compound	space group	case	method	remark	result	observed
ordered Sr$_{0.5}$Ca$_{0.5}$S	R$\bar{3}$m, No. 166	-	r²SCAN+rVV10 and r²SCAN	-	conduction-band Fröhlich electron–phonon coupling constant 1.60; stabilisation energy of the electron polaron 65 meV; polaron effective mass m*$_p$ (electron) 0.58 mₑ; valence-band Fröhlich constant 2.10; hole-polaron binding energy E$_b$ 86 meV; polaronic hole mass 1.2 mₑ	-
Li$_5$CrBr$_8$	Cmmm, No. 65	-	r²SCAN+U	-	root-mean-square displacement of lithium atoms along a at 298 K 0.188 angstrom; r.m.s. amplitude of vibration of lithium parallel to the b axis at 298 K 0.184 angstrom; rms vibrational amplitude of lithium in the c direction at 298 K 0.179 angstrom; root-mean-square displacement of chromium atoms along a at 298 K 0.116 angstrom; r.m.s. amplitude of vibration of chromium parallel to the b axis at 298 K 0.106 angstrom; rms vibrational amplitude of chromium in the c direction at 298 K 0.110 angstrom	-
GeS$_2$	I$\bar{4}$2d, No. 122	-	r2SCAN	signs depend on the cell's orientation	SHG coefficient d$_{14}$ 21.7 pm/V	-
HfZrSi$_2$O$_8$	I$\bar{4}$m2, No. 119	-	r2SCAN	-	root-mean-square displacement of Hf along one axis at 298 K 0.051 angstrom; root-mean-square displacement of Zr along one axis at 298 K 0.051 angstrom; root-mean-square displacement of Si along one axis at 298 K 0.053 angstrom; root-mean-square displacement of O along one axis at 298 K 0.072 angstrom	-
BaZrO$_3$	I4/mcm, No. 140	-	r2SCAN	-	phonon cutoff frequency 799 cm-1; average phonon frequency 279 cm-1; first-moment Debye temperature 536 K; max. phononic bandgap width 148 cm-1; zero-point energy 51.9 meV atom⁻¹; constant-volume specific heat capacity at 298 K 0.377 J g⁻¹ K⁻¹	BaZrO3 (Pm-3m): Debye temperature = 544 K (from elastic constants, ultrasonic pulse echo)
Zr$_3$GeO$_8$	I$\bar{4}$2m, No. 121	hole carriers	PBEsol on HSE06 bands + spin-orbit coupling	The power factor isn't converged with the carriers' mesh of wavevectors	a-axis drift mobility (300 K) 6.5 cm²/Vs; μ$_{drift}$ (∥ c, 300 K) 6.7 cm²/Vs	-
Mo2O5	Pmmn	at 600 K	r²SCAN+U+rVV10	-	frequency below which phonons contribute 50% of κ$_L$ 85 cm-1; frequency below which phonons contribute 90% of κ$_L$ 608 cm-1	-
Zr$_2$Fe$_3$Ge	P6$_3$/mmc, No. 194	-	r2SCAN	-	F$_{vib}$(50 K) 35 meV atom⁻¹; F$_{vib}$(100 K) 33 meV atom⁻¹; F$_{vib}$(200 K) 19 meV atom⁻¹; F$_{vib}$(298 K) -7 meV atom⁻¹; F$_{vib}$(600 K) -126 meV atom⁻¹; F$_{vib}$(1000 K) -344 meV atom⁻¹	-
Ca2MnTe3	Cmcm	-	r²SCAN+rVV10	has imaginary modes; without LO-TO splitting	top zone-centre optical mode 225 cm-1	-
CaLa4Te5	I4/mmm	-	r2SCAN	-	Tc with μ* = 0.10 0.59 K; Tc with μ* = 0.16 0.11 K	-
PtGeSe	Pca2$_1$, No. 29	-	r2SCAN	-	slope of E$_g$(T) at 300 K from lattice expansion alone -0.09 meV/K; band gap shift due to zero-point lattice expansion -13 meV; implicit (lattice dilation) shift of E$_g$ at 300 K from its static-lattice value -32 meV	-
InSeS	P2$_1$/c, No. 14	hole carriers	r²SCAN + spin-orbit coupling	-	thermopower S with 1e+18 carriers/cm³ at 600 K 678 μV/K; thermopower S with 1e+19 carriers/cm³ at 600 K 480 μV/K; thermopower S with 1e+20 carriers/cm³ at 600 K 286 μV/K; thermopower S with 1e+21 carriers/cm³ at 600 K 123 μV/K	-
HoOCl	P4/nmm, No. 129	-	r2SCAN	-	rms vibrational amplitude of holmium in the c direction at 298 K 0.088 angstrom; rms thermal displacement of Ho atoms normal to the c axis at 298 K 0.070 angstrom; rms vibrational amplitude of oxygen in the c direction at 298 K 0.100 angstrom; rms thermal displacement of O atoms normal to the c axis at 298 K 0.069 angstrom; rms vibrational amplitude of chlorine in the c direction at 298 K 0.103 angstrom; rms thermal displacement of Cl atoms normal to the c axis at 298 K 0.115 angstrom	-
SmCsO₂	P6₃/mmc	-	r2SCAN	without LO-TO splitting	top zone-centre optical mode 461 cm-1	-
Ga2Te3	Cc	electrons	HSE06 + spin-orbit coupling	-	highest power factor normalised by the relaxation time at 300 K with a Seebeck coefficient of magnitude no less than 100 microvolts per K 9.5 ×10¹⁰ W/(m K² s)	-
1H-CaAlSi	-	-	r2SCAN	-	Δa/a (%) per 1% ΔV/V 0.20; % change in c per 1% change in cell volume 0.60	-
AgAlGeS$_4$	I$\bar{4}$, No. 82	at 300 kelvin	r2SCAN	-	force from third-order IFCs as % of that from second-order IFCs at classical thermal displacements 18; Γ$_{4ph}$ as a percentage of Γ$_{total}$ for heat-carrying phonons 16; off-diagonal contribution to lattice thermal conductivity in percent 4	-
Bi(BF4)3	P63/m	holes	r²SCAN + spin-orbit coupling	The holes are so heavy that they may hop rather than move in bands, which the calculation assumes	(PF/τ)_max (300 K) 6.8 ×10¹⁰ W/(m K² s); (PF/τ)_max (600 K) 5.1 ×10¹⁰ W/(m K² s); (PF/τ)_max (900 K) 3.9 ×10¹⁰ W/(m K² s)	-
L12 Pd3Sn	Pm-3m	-	r2SCAN	-	enthalpy of formation -0.50 eV atom⁻¹	-
Tl2Cu2NpS4	C2/m	at 300 K	r2SCAN	-	lattice thermal conductivity κ$_L$ 0.68 W/(m K); lattice thermal conductivity without isotope scattering 0.68 W/(m K); polycrystalline lattice thermal conductivity (100 nm grain size) 0.59 W/(m K); phonon thermal diffusivity D$_{ph}$ 0.39 mm²/s; C$_V$/V 1.73 MJ/(m³ K); C$_v$-weighted anharmonic phonon linewidth as % of frequency 5.5	-
Sr7H12Br2	P-6	-	r2SCAN	-	root-mean-square displacement of Sr along one axis at 298 K 0.096 angstrom; root-mean-square displacement of H along one axis at 298 K 0.164 angstrom; root-mean-square displacement of Br along one axis at 298 K 0.107 angstrom	-
CaW$_2$O$_6$	C2/m, No. 12	at 300 kelvin	r²SCAN+U	-	force from third-order IFCs as % of that from second-order IFCs at classical thermal displacements 15; Γ$_{4ph}$ as a percentage of Γ$_{total}$ for heat-carrying phonons 5; off-diagonal contribution to lattice thermal conductivity in percent 4	-
Ag2MgSnS4	I-4	S 2p core level, reference: 2H-TaS2, in space group 194	r2SCAN	-	electron binding energy with the valence band edge E$_v$ taken as zero 161.18 eV; core-level binding energy shift 0.37 eV; initial-state CLS -0.22 eV; final-state part of the XPS binding energy shift 0.59 eV	-
La4Co3FeO12	P-1	-	r²SCAN+U and HSE06	-	vibrational frequency with the highest IR intensity 402 cm-1; band strength A of the most intense IR absorption 2441 km/mol; total intensity of the IR-active modes 20718 km/mol; highest polar LO phonon frequency 701 cm-1	-
Ag$_4$CdSi$_2$S$_7$	Cc, No. 9	-	r2SCAN	-	position of the strongest Raman peak 359 cm-1; percentage contribution of the strongest mode to the total integrated Raman intensity 15; absolute Raman scattering efficiency of the strongest line 430 ×10⁻⁹ per cm per sr; Raman efficiency (total) 2900 ×10⁻⁹ per cm per sr; ⟨ε$_∞$⟩ 5.95	-
In$_2$SiSeS$_2$	P$\bar{1}$, No. 2	-	r²SCAN+rVV10	-	phonon cutoff frequency 558 cm-1; average phonon frequency 178 cm-1; first-moment Debye temperature 342 K; max. phononic bandgap width 83 cm-1; zero-point energy 33.2 meV atom⁻¹; constant-volume specific heat capacity at 298 K 0.339 J g⁻¹ K⁻¹	-
Ag$_5$PTe$_2$S$_4$	Amm2, No. 38	-	HSE06 + spin-orbit coupling	-	carrier concentration n = p in the undoped material at 300 K 2e+18 cm⁻³; carrier concentration n = p in the undoped material at 600 K 2.3e+19 cm⁻³; carrier concentration n = p in the undoped material at 900 K 6.6e+19 cm⁻³	-
Y$_3$TaO$_7$	Cmcm, No. 63	hole carriers	r²SCAN + spin-orbit coupling	-	highest power factor normalised by the relaxation time at 300 K with a Seebeck coefficient of magnitude no less than 100 microvolts per K 7.0 ×10¹⁰ W/(m K² s)	-
Be2GeSiN4	I-4	holes	HSE06 + spin-orbit coupling	-	thermopower S with 1e+18 carriers/cm³ at 900 K 795 μV/K; thermopower S with 1e+19 carriers/cm³ at 900 K 596 μV/K; thermopower S with 1e+20 carriers/cm³ at 900 K 399 μV/K; thermopower S with 1e+21 carriers/cm³ at 900 K 212 μV/K	-
La$_3$AlSe$_6$	Cmc2$_1$, No. 36	-	r²SCAN and r²SCAN+rVV10	-	low-frequency dielectric constant 13.0	-
YScO$_2$Te	P2$_1$/m, No. 11	hole carriers	HSE06 + spin-orbit coupling	-	(PF/τ)_max (300 K) 9.2 ×10¹⁰ W/(m K² s); (PF/τ)_max (600 K) 23 ×10¹⁰ W/(m K² s); (PF/τ)_max (900 K) 33 ×10¹⁰ W/(m K² s)	-
TiS$_3$	P2$_1$/m, No. 11	-	r²SCAN+rVV10	-	root-mean-square displacement of Ti along one axis at 0 K 0.042 angstrom; root-mean-square displacement of S along one axis at 0 K 0.052 angstrom	-